First-principles data

vdW-DF-cx run on Ti-Nb-Ru compound Ti3Nb2Ru3 (space group No. 65), shear strain of +1.5% between the [010] and [100] directions finished: density of states within about 0.2 eV of the Fermi level = 0.727 states/eV per atom
TM run on Zn-Ti-Ga compound ZnTiGa2 (space group No. 123), constrained to the MgTiGa2 lattice finished: density of states within about 0.2 eV of the Fermi level = 0.311 states/eV per atom, mean Fermi velocity = 6.486 10⁵ m/s
DFT-PBEsol run on Ta-V-Ag compound Ta5VAg2 (space group No. 115) finished: density of states within about 0.2 eV of the Fermi level = 1.262 states/eV per atom, spin polarisation near the Fermi level = 15.23 %, largest spin moment on one atom = 0.920 μB
optB88-vdW run on calcium chromium oxide (CaCrO3) (space group No. 221) (remark: not the ground state) finished: density of states within about 0.2 eV of the Fermi level = 0.780 states/eV per atom, spin polarisation near the Fermi level = 85.87 %, largest spin moment on one atom = 1.763 μB; vs observed: CaCrO3 (perovskite, Pnma): ordered moment 1.2 μB (for Cr, quoted experimental value)
PBEsol+SOC run on Ti-Ta-Fe compound TiTa4Fe5 (space group No. 123) finished: density of states within about 0.2 eV of the Fermi level = 0.952 states/eV per atom, largest spin moment on one atom = 1.139 μB, largest orbital moment on one atom, in size = 0.043 μB
DFT-PBEsol run on Ti-V-W compound TiV2W (space group No. 71), ε_biax = -2% in the (100) plane finished: density of states within about 0.2 eV of the Fermi level = 1.375 states/eV per atom, mean Fermi velocity = 3.150 10⁵ m/s, energy relative to the unstrained cell = 11.80 meV/atom, mean in-plane stress, positive in tension = -6.494 GPa
mBEEF run on Ta-Pd-Cu compound TaPd2Cu (space group No. 123) finished: density of states within about 0.2 eV of the Fermi level = 0.528 states/eV per atom, mean Fermi velocity = 4.969 10⁵ m/s
DFT-PBEsol run on molybdenum phosphide (MoP) (space group No. 194), ε_biax = +2% in the (0001) plane finished: density of states within about 0.2 eV of the Fermi level = 0.414 states/eV per atom, mean Fermi velocity = 5.972 10⁵ m/s, energy relative to the unstrained cell = 11.57 meV/atom, mean in-plane stress, positive in tension = 6.709 GPa
hybrid DFT (HSE06) run on Ru-Cu-Al compound Ru2CuAl3 (space group No. 123) finished: density of states within about 0.2 eV of the Fermi level = 0.202 states/eV per atom
WC run on titanium tungsten boride (Ti2WB2) (space group No. 127) finished: density of states within about 0.2 eV of the Fermi level = 0.432 states/eV per atom
hybrid DFT (HSE06) run on Ti6RuRh (space group I4/mmm) finished: density of states within about 0.2 eV of the Fermi level = 0.735 states/eV per atom, shear modulus (Hill average) = 83.36 GPa, Young's modulus (Hill average) = 213.0 GPa, elastic constant C11 = 261.3 GPa, elastic constant C12 = 135.7 GPa, elastic constant C13 = 107.6 GPa
HSE12s run on CaAu4In2 (space group I4/mmm) finished: density of states within about 0.2 eV of the Fermi level = 0.260 states/eV per atom